magnesium boron nitride [#123] ([001] axis strained uniaxially by +1.5%) was studied in HSE06, where its calculated direct gap E$_{g}$,dir equals 1.714 eV, its strain energy equals 1.932 meV per atom and its uniaxial stress (tension positive) equals 4.012 GPa.

Within B3PW91, CuGaTeS [#9] (under biaxial strain of -2% in the (001) plane) is found to have a calculated direct gap E$_{g}$,dir of 2.002 eV.

Zn2MoO4 [C2/c] was studied in HSE06, where its calculated direct gap E$_{g}$,dir equals 1.487 eV.

Within PBEsol, ilmenite-type CuVO$_{3}$ [#148] ([0001] axis strained uniaxially by +4.5%) is found to have a calculated direct gap E$_{g}$,dir of 0.726 eV.

Within evGW@r2SCAN, C18H18Br2N2O2 [P-1] is found to have a calculated direct gap E$_{g}$,dir of 6.326 eV.

ZrTiNi2Si2 [P-4m2] was studied in HSE06, where its calculated direct gap E$_{g}$,dir equals 0.993 eV, its Voigt–Reuss–Hill shear modulus equals 97.86 GPa, its Hill-averaged Young's modulus equals 245.5 GPa, its C$_{11}$ equals 303.0 GPa, its C$_{12}$ equals 93.38 GPa and its C$_{13}$ equals 103.6 GPa.

Within PBEsol, PbGeAs2O8 [C2/m] (on the lattice of BaGeAs2O8) is found to have a calculated direct gap E$_{g}$,dir of 2.878 eV.

Within B3LYP, strontium trisulfide [#41] (under biaxial strain of -1.2% in the (001) plane) is found to have a calculated direct gap E$_{g}$,dir of 2.625 eV.

Within HSE06, Al7PAs2Sb4 [R3m] is found to have a calculated direct gap E$_{g}$,dir of 1.041 eV and a directionally averaged hole effective mass (harmonic mean) of 0.281 m_e.

Within MS-PBEl, AlGa$_{2}$N$_{2}$P [#44] is found to have a calculated direct gap E$_{g}$,dir of 0.503 eV.

Within evGW@r2SCAN, In6S2OSe6 [Imm2] is found to have a calculated direct gap E$_{g}$,dir of 2.558 eV.

Within DD-r2SCANH, barium aluminum niobate [#225] is found to have a calculated direct gap E$_{g}$,dir of 5.280 eV.

Experiment gives SnO2 (Pbcn) a band gap of 3.74 eV (film, optical transmission). Within r2SCAN, columbite-type tin dioxide ([001] axis strained uniaxially by -2.4%) is found to have a calculated direct gap E$_{g}$,dir of 2.124 eV.

Within HSE06, AgLa2N2O [C2/m, #12] is found to have a calculated direct gap E$_{g}$,dir of 0.946 eV.

Hf$_{2}$Ni$_{2}$AlAs [#122] ([001] axis strained uniaxially by +2%) was studied in HSE06, where its calculated direct gap E$_{g}$,dir equals 0.705 eV, its strain energy equals 4.059 meV per atom and its uniaxial stress (tension positive) equals 3.843 GPa.

Within TASK, COSe [#160] is found to have a calculated direct gap E$_{g}$,dir of 5.393 eV.

Within evGW@r2SCAN, sulvanite Cu$_{3}$VS$_{4}$ [#215] is found to have a calculated direct gap E$_{g}$,dir of 2.813 eV.

Experimentally, unstrained Si (phase not stated) has a smallest direct gap of 3.45 eV (5 K, at Γ point). Within WC, silicon [#12] (under biaxial strain of +2.4% in the (010) plane) is found to have a calculated direct gap E$_{g}$,dir of 0.893 eV.

C$_{8}$H$_{6}$BrN$_{3}$O$_{2}$ [#2] (under an applied pressure of 4 GPa) was studied in r2SCAN0, where its calculated direct gap E$_{g}$,dir equals 4.696 eV.

Within HSE06+D3, As4Te5 [P21/m] is found to have a calculated direct gap E$_{g}$,dir of 1.545 eV.

Within HSE06, Mg2Pb3GeSn2Te8 [C2/m] is found to have a calculated direct gap E$_{g}$,dir of 0.604 eV.

Within r2SCAN0, SnGe$_{2}$C$_{3}$Si$_{2}$ [#1] (under biaxial strain of +1.2% in the (001) plane) is found to have a calculated direct gap E$_{g}$,dir of 1.316 eV.

Within DD-RSH-CAM, LiH$_{3}$NBr [#4] is found to have a calculated direct gap E$_{g}$,dir of 7.828 eV.

Within evGW0@PBEsol, aluminium chloride [#14] (under an applied pressure of 8 GPa) is found to have a calculated direct gap E$_{g}$,dir of 6.751 eV.